DFT results

[DFT-LDA] nickel chromite in I41/amd: DOS within ~0.4 eV of E_F = 0.564 states/eV per atom, spin polarization near the Fermi level = 93.18 %, max. atomic spin moment m_s = 2.567 μB; vs experiment: NiCr2O4 (Fddd): ordered moment 1.83 μB (for Ni, 2 K, neutron powder diffraction)
[DFT-LDA] WC-type tungsten mononitride, ε_biaxial = +0.8%, strain plane (0001): DOS within ~0.4 eV of E_F = 0.497 states/eV per atom
[r2SCAN meta-GGA] ordered Hf0.5Zr0.5 in R-3m: DOS within ~0.4 eV of E_F = 1.398 states/eV per atom
[PBE+D3(BJ)] SnSeTe, free-standing 2D crystal: DOS within ~0.4 eV of E_F = 0.308 states/eV per atom
[DFT-LDA] TiSnS3Te in P3m1, neutral Te interstitial, 24-atom cell: DOS within ~0.4 eV of E_F = 0.370 states/eV per atom
[r2SCAN meta-GGA] VMoSTe3 in P3m1, bromine dopant on a tellurium site (site 2 of 3), sublattice concentration 1/12: DOS within ~0.4 eV of E_F = 0.269 states/eV per atom, spin polarization near the Fermi level = 34.83 %, total spin moment m_s of the cell = 4.877 μB, max. atomic spin moment m_s = 1.469 μB
[r2SCAN meta-GGA] Nb3Ag in P2/m, neutral silver-site vacancy, 32-atom simulation cell: DOS within ~0.4 eV of E_F = 0.848 states/eV per atom
[DFT (PBEsol)] ordered Zr0.5Ti0.5Cu in Cm, lithium dopant on a copper site (site 1 of 3), sublattice concentration 1/12: DOS within ~0.4 eV of E_F = 1.077 states/eV per atom
[PBE+D3(BJ)] Nb2WMoS8 in Pmm2, antimony dopant on a niobium site (site 1 of 2), sublattice concentration 1/8: DOS within ~0.4 eV of E_F = 0.380 states/eV per atom
[r2SCAN meta-GGA] Zr2InN MAX phase, hafnium dopant on a zirconium site, sublattice concentration 1/16: DOS within ~0.4 eV of E_F = 0.389 states/eV per atom
[BLYP] LaIrSi3 in I4mm, neutral silicon-site vacancy (4-fold site), 25-atom simulation cell: DOS within ~0.4 eV of E_F = 0.368 states/eV per atom
[DFT (PBE)] Cu2NF in P-4m2: DOS within ~0.4 eV of E_F = 0.355 states/eV per atom
[r2SCAN meta-GGA] TiAl3O6 in R3: DOS within ~0.4 eV of E_F = 0.269 states/eV per atom, spin polarization near the Fermi level = 99.98 %, max. atomic spin moment m_s = 0.908 μB
[DFT (PBE)] rutile VO2 in P42/mnm, neutral O interstitial, 24-atom cell: DOS within ~0.4 eV of E_F = 0.471 states/eV per atom, spin polarization near the Fermi level = 84.72 %, total spin moment m_s of the cell = 7.997 μB, max. atomic spin moment m_s = 1.127 μB
[vdW-DF-cx] InGa6As2Sb5 in R3m, selenium dopant on an antimony site (site 2 of 5), Se doping level: 5%: DOS within ~0.4 eV of E_F = 0.078 states/eV per atom
[DFT-LDA] Hf2S2SeTe in P3m1, lutetium dopant on a hafnium site (6-fold site), sublattice concentration 1/8: DOS within ~0.4 eV of E_F = 0.217 states/eV per atom